When the manganese tin chloride MnSnCl6 (P312, no. 149) is calculated with GGA-PBEsol (remark: not the ground state), the magnetic moment per atom is 0.62 μB per atom.
When LaIrSbO6 (P312, no. 149) (-1.5% isotropic strain within the (0001) plane) is calculated with GGA-PBEsol, the density of states within about 0.2 eV of the Fermi energy is 0.558 states/eV per atom, the DOS spin polarization near E_F is -78.65 %, the maximum site-projected spin moment is 0.619 Bohr magnetons, the elastic strain energy is 5.023 meV/atom and the mean in-plane stress (negative in compression) is -3.677 GPa.
We ran HSE06+D3(BJ) on SrCaSb4O8 (Cm, no. 8) and found that its calculated smallest direct gap is 4.118 eV and its median energy of optical transitions is 7.947 eV.
When hexagonal Mn3Sn (pressure: 2 GPa) is calculated with MS2, the density of states within about 0.2 eV of the Fermi energy is 0.792 states/eV per atom, the DOS spin polarization near E_F is -38.54 % and the maximum site-projected spin moment is 3.494 Bohr magnetons. In experiments on Mn3Sn (P63/mmc) at ambient pressure, the ordered moment is 2.54 μB (single crystal, for Mn, single-crystal neutron diffraction at 300 K).
When the cobalt nickel selenide Co5NiSe8 (F-43m, no. 216) (in the unit cell of Co5NiS8) is calculated with PBEsol+DMFT, the maximum dynamically screened moment of a d shell in the paramagnetic state is 0.232 Bohr magnetons, the largest instantaneous d-shell moment m_inst is 1.479 Bohr magnetons and the quasiparticle mass enhancement factor m*/m_b is 1.275.
We ran HSE06 on the uranium antimonide USb2 (P4/nmm, no. 129) (remark: not the ground state) and found that its mean atomic volume is 27.5 Å3/atom. Experimentally, it has a volume of 26.59 Å³/atom (diffraction).
When Pd3Al2Sn3 intermetallic (R-3m, no. 166) is calculated with HSE06, the K_0 is 98 GPa.
We ran LDA on InAl2As3 (Imm2) (+2% uniaxial strain along [001], other dimensions held) and found that its electron band mass is 0.07 mₑ.
When the ruthenium oxide RuO2 (P42/mnm, no. 136) is calculated with r²SCAN, the refractive index at 589 nm is 0.508 and the refractive index at 193 nm is 2.008.
We ran N12 on Cr2Pd3Pt3 intermetallic (Fmmm, no. 69) (in the ferromagnetic phase) and found that its density of states within about 0.4 eV of the Fermi energy is 1.175 states/eV per atom, its DOS spin polarization near E_F is 54.00 % and its maximum site-projected spin moment is 2.569 Bohr magnetons.
We ran SCAN on PbSbAsO6 (P312, no. 149) and found that its harmonic mean of the directional hole effective masses is 0.634 mₑ.
When Pt5Cu (Amm2) is calculated with r²SCAN, the mean atomic volume is 14.9 Å3/atom.
We ran MACE-MPA-0 (machine-learned potential) on Sc3HfZn4 (P4/mmm) and found that its K_0 is 70 GPa.
When Y5Zr3N8 (R-3m) is calculated with GGA-PBEsol, the formation energy per atom is -1.91 eV per atom.
When SrMg2P2O8 (R-3, no. 148) (in the unit cell of SrMg2As2O8) is calculated with GGA-PBEsol, the electron band mass is 0.42 mₑ.
When AuAg intermetallic (P21/m, no. 11) is calculated with r²SCAN (remark: doubtful), the Fermi-surface average of v_F is 11.56 10⁵ m/s.